* K<sub>2</sub>MgGeO<sub>4</sub> in Pca2<sub>1</sub>: HSE06 hybrid DFT volume 15.6 Å³/atom
* Ti4C3N in R-3m: r2SCAN meta-GGA volume 10.0 Å³/atom
* Ag<sub>2</sub>Be<sub>7</sub>Te<sub>8</sub> in P-4m2: r2SCAN+rVV10 volume 22.7 Å³/atom
* NbNiGe in Pnma, spin polarisation off: r2SCAN meta-GGA volume 14.1 Å³/atom
* InSbTe<sub>3</sub> in R3m: r2SCAN meta-GGA volume 36.7 Å³/atom
* Sc<sub>3</sub>GeB in Pm-3m: r2SCAN meta-GGA volume 19.0 Å³/atom
* K<sub>2</sub>LiCoH<sub>6</sub> in R-3m: r2SCAN+rVV10 volume 11.2 Å³/atom
* CaAg<sub>2</sub>Si<sub>2</sub> in Pmma: r2SCAN meta-GGA volume 19.1 Å³/atom
* ilmenite LiNbO<sub>3</sub>: r2SCANh volume 11.1 Å³/atom; vs lab value: volume = 11.26 Å³/atom (diffraction)
* Pb4LaAgSe6 in I41/amd: r2SCAN+rVV10 volume 28.1 Å³/atom
* Sc<sub>3</sub>AlO in Pm-3m: DFT (PBEsol) volume 16.3 Å³/atom
* CoCu5AgBe3 in P4mm, No. 99: r2SCAN meta-GGA volume 10.7 Å³/atom